Simulation summary

Crystal, Symmetry, experiment, Theory, Remark, Result
Mn4O7F, #4, -, HSE06, -, calculated smallest valence-to-conduction band separation at the same k-point 0.34 eV
FeB4O7, #11, -, HSE06, -, calculated smallest valence-to-conduction band separation at the same k-point 4.02 eV
SrPbTi2O6, #38, Pb0.5Sr0.5TiO3 (alloy): optical gap 3.55 eV (film), HSE06, -, calculated smallest valence-to-conduction band separation at the same k-point 3.01 eV; calculated electronic band gap Eg with SOC included 2.99 eV; calculated minimum direct band gap with spin-orbit coupling 2.99 eV
r-boron nitride, -, "BN (hexagonal (h-BN), P63/mmc): smallest direct gap 6.4 eV (film, 300 K, photocurrent spectroscopy)", r2SCAN+rVV10, -, calculated smallest valence-to-conduction band separation at the same k-point 5.32 eV
C19H10ClNO4, #9, -, HSE06, -, calculated smallest valence-to-conduction band separation at the same k-point 1.98 eV; calculated electronic band gap Eg with SOC included 1.98 eV
K2LiIrF6, #225, -, HSE06, -, calculated smallest valence-to-conduction band separation at the same k-point 4.60 eV; calculated electronic band gap Eg with SOC included 4.33 eV; calculated minimum direct band gap with spin-orbit coupling 4.33 eV
SmP5O14, #14, -, HSE06, 4f levels left out, calculated smallest valence-to-conduction band separation at the same k-point 7.54 eV
Hg2PBrCl, C2/m, -, HSE06, -, calculated smallest valence-to-conduction band separation at the same k-point 2.90 eV; calculated electronic band gap Eg with SOC included 2.09 eV; calculated minimum direct band gap with spin-orbit coupling 2.82 eV
Na2Cu7O2(SeO3)4Cl4, #2, -, HSE06, -, calculated smallest valence-to-conduction band separation at the same k-point 3.21 eV
Bi2Cu2ThO4Te2, #139, -, HSE06, -, calculated smallest valence-to-conduction band separation at the same k-point 0.67 eV; calculated electronic band gap Eg with SOC included 0.06 eV; calculated minimum direct band gap with spin-orbit coupling 0.08 eV
Cs2Cu3MnF12, #166, -, r2SCAN+U, -, calculated smallest valence-to-conduction band separation at the same k-point 2.71 eV
Mg3(BO3)2, Pnnm, -, HSE06, -, calculated smallest valence-to-conduction band separation at the same k-point 7.62 eV; calculated electronic band gap Eg with SOC included 7.27 eV
Tl2PbTeO8, #10, -, r2SCAN, -, calculated smallest valence-to-conduction band separation at the same k-point 0.09 eV; calculated electronic band gap Eg with SOC included 0.00 eV
C12H25NO13, P1, -, HSE06, -, calculated smallest valence-to-conduction band separation at the same k-point 6.35 eV; calculated electronic band gap Eg with SOC included 6.32 eV
C6H4N2O7U, #5, -, HSE06, -, calculated smallest valence-to-conduction band separation at the same k-point 4.16 eV; calculated electronic band gap Eg with SOC included 4.00 eV; calculated minimum direct band gap with spin-orbit coupling 4.00 eV
Na3Ce3ThS8, #166, -, HSE06, -, calculated smallest valence-to-conduction band separation at the same k-point 3.02 eV